compound	space group	system	functional	remark	result	experiment
Ti4Ni4GeSi3	Pm	-	PBEsol	-	energy of formation -0.87 eV per atom	-
Sr2ZrSnO6	P4/mmm	-	PBE	-	volume 14.1 Å³ per atom	-
ZrSiN2O	P2_1, No. 4	-	LDA+U	doubtful	hole mass (harmonic mean over directions) 2.390 m_e	-
AlBP2	P-3m1, No. 164	at 8 GPa	PBE+D3(BJ)	-	change in volume -11.83 %	-
SrIr2	Fd-3m	-	RPBE	-	density of states within about 0.2 eV of the Fermi level 1.119 states/eV per atom	-
CrCuO2	C2/m, No. 12	+0.5% biaxial strain in the (001) plane	PBEsol	-	volume 10.6 Å³ per atom	unstrained CrCuO2 (R-3m): volume = 10.91 Å³/atom (diffraction)
diamond-cubic Ge	Fd-3m, No. 227	-	WC	-	volume 23.0 Å³ per atom	volume = 22.64 Å³/atom (298 K, diffraction)
VTi3Ge4Si4	Imm2, No. 44	on the lattice of VMo3Ge4Si4	revTPSS	-	density of states within about 0.4 eV of the Fermi level 0.635 states/eV per atom	-
HfGeO4	Cmmm, No. 65	-	PBE	-	lowest optical phonon at the zone centre (negative if imaginary) 132.8 cm⁻¹	-
Ga2GeSiO7	Cm, No. 8	-	r2SCAN	-	volume 11.0 Å³ per atom	-
Ta2VTi2C5	R-3m, No. 166	+3% biaxial strain in the (0001) plane	MS2	-	density of states within about 0.2 eV of the Fermi level 0.382 states/eV per atom	-
GaInP2	P-4m2, No. 115	on the lattice of InGaAs2	PET-OMAD-S (machine-learned potential)	without LO-TO splitting	top optical phonon 285 cm⁻¹	unstrained GaInP2 (alloy, F-43m): highest zone-centre phonon = 372 cm⁻¹ (infrared transmission)
rutile GeO2	P4_2/mnm, No. 136	-	LDA	-	volume 9.1 Å³ per atom	volume = 9.22 Å³/atom (diffraction)
Mo4SSe3Te4	P3m1, No. 156	+1.6% biaxial strain in the (0001) plane	LDA	-	volume 22.3 Å³ per atom	-
NbSiC2	P6_3mc, No. 186	-	PBEsol	-	elastic constant C33 395.6 GPa; elastic constant C44 42.17 GPa	-
MoZrCS	P-6m2, No. 187	-	LDA	-	density of states within about 0.4 eV of the Fermi level 0.527 states/eV per atom	-